Calculated properties

Ti₆Fe₅Rh [Cmmm] was studied in r2SCAN, where its calculated bandgap equals 0.0 eV.
InGaAsP [R3m] was studied in AFQMC on cohesion (with the RPA's size correction), where its auxiliary-field QMC cohesive energy E_coh equals 3.354 eV atom⁻¹ and its correlation share of E_coh equals 49 %.
Within r²SCAN+rVV10, Sr₂Te₃ [P1̄] is found to have a V/N of 37 Å^3/atom.
cubic perovskite BaNbO₃ (j: 0.1, double counting: following, bands: pbesol, kelvin: 600) was studied in PBEsol+DMFT at 600 K with J = 0.1 eV, where its magnetic-ion character at the poorer band edge in DMFT, set to 0 if gapless or if a wide band determines the gap equals 0.00 %.
Within r2SCAN, Mg₄TiN₄ [P1̄] is found to have a density ρ of 3.13 g cm⁻³, a formation energy with respect to competing phases of 34 meV per atom and a crystal binding energy relative to isolated atoms of 4.58 eV atom⁻¹.
Within r²SCAN+U, NiWO₄ [P2/c] (remark: not an altermagnet) is found to have a spin polarisation of the current along its most favourable direction of 0.00 %, a max. AM spin splitting of 0.00 eV and a mean altermagnetic spin-splitting energy ⟨ΔE⟩ of 0.000 eV.
Hf2TcZn [Fm-3m] was studied in r2SCAN, where its V/N equals 18 Å^3/atom.
Li₆MgI₈ [Fm3̄m] was studied in r2SCAN, where its net magnetic moment μ equals 0.0 Bohr magnetons per atom.
Within HSE06, Ca₆VO₈ [Fm3̄m] is found to have a calculated bandgap of 3.0 eV.
Sc₆Co₂Ge [P6̄2m] was studied in r2SCAN, where its ΔHf equals -0.2 eV atom⁻¹.
Within r²SCAN+U, Zn₂V₃O₈ [P6₃mc] is found to have a G of 58 GPa and a tensile modulus of 155 GPa.
The (310) surface of Ta5Ga3 [I4/mcm] was studied in r2SCAN, where its workfunction equals 4.2 eV.
The (01-12) surface of PdAu [R-3m] was studied in r2SCAN, where its workfunction equals 5.3 eV.
Within r2SCAN, Hf3InN [Pm-3m] is found to have a V/N of 18 Å^3/atom.
Rb₄HgS₃ [Cc] was studied in derived from G0W0 from HSE06, where its band gap increase from HSE06 to G0W0 equals 1.05 eV.
A (0 0 1)-oriented surface of (HI)(I₂) [P1̄] was studied in r²SCAN+rVV10, where its surface energy equals 0.1 J/m^2.
Ti₅Sn₃O [P6₃/mcm] was studied in r2SCAN, where its density ρ equals 6.78 g cm⁻³, its formation energy with respect to competing phases equals 13 meV per atom, its crystal binding energy relative to isolated atoms equals 4.93 eV atom⁻¹ and its density of states at the Fermi level equals 0.61 per eV per atom.
Within PBEsol, rock-salt TiC [Fm3̄m] is found to have a V/N of 10 Å^3/atom. As measured, TiC (Fm-3m) has a volume of 10.13 Å³/atom (diffraction).
the (1 0 1) SbSeBr surface [Pnma] was studied in r²SCAN+rVV10, where its surface energy equals 0.2 J/m^2.
the (022̄1) Ti₃NbAl₂ surface [P3̄m1] was studied in r2SCAN, where its surface energy equals 2.3 J/m^2.
Within r²SCAN+rVV10, TiNb4S8 [P63/mmc] is found to have a V/N of 18 Å^3/atom.
the (3 1 1) BaSeF surface [Cmce] was studied in r²SCAN+rVV10, where its ionization energy equals 4.0 eV.
Sr₃Ni₄In₄ [I4̄3m] was studied in LDA, where its G equals 31 GPa and its tensile modulus equals 81 GPa.
the (0 0 1) CuZnTe₂ surface [I4̄2d] was studied in r²SCAN+rVV10, where its surface energy equals 0.5 J/m^2.
Within r2SCAN, the (3 3 1) Zr₂MoIn surface [Fm3̄m] is found to have a workfunction of 4.0 eV.
NaCaIrH₆ [F4̄3m] was studied in r2SCAN, where its G equals 32 GPa and its tensile modulus equals 79 GPa.
Within r2SCAN, La₂Ir₅B₄ [Fmmm] is found to have a density ρ of 13.37 g cm⁻³, a formation energy with respect to competing phases of -15 meV per atom, a crystal binding energy relative to isolated atoms of 7.01 eV atom⁻¹ and a density of states at the Fermi level of 0.26 per eV per atom.
Sr₃Hf₂O₇ [Ccce] was studied in r2SCAN, where its net magnetic moment μ equals 0.0 Bohr magnetons per atom.
double perovskite Ba₂NiMoO₆ was studied in r2SCAN, where its ΔHf equals -2.5 eV atom⁻¹.
The (331) surface of Mn2VGe [Fm-3m] was studied in r2SCAN, where its surface energy equals 1.6 J/m^2.
RuAsSe [P2₁/c] was studied in r2SCAN, where its ΔHf equals -0.5 eV atom⁻¹.
Fe2Co3Al [P-3m1] was studied in r2SCAN, where its net magnetic moment μ equals 1.7 Bohr magnetons per atom.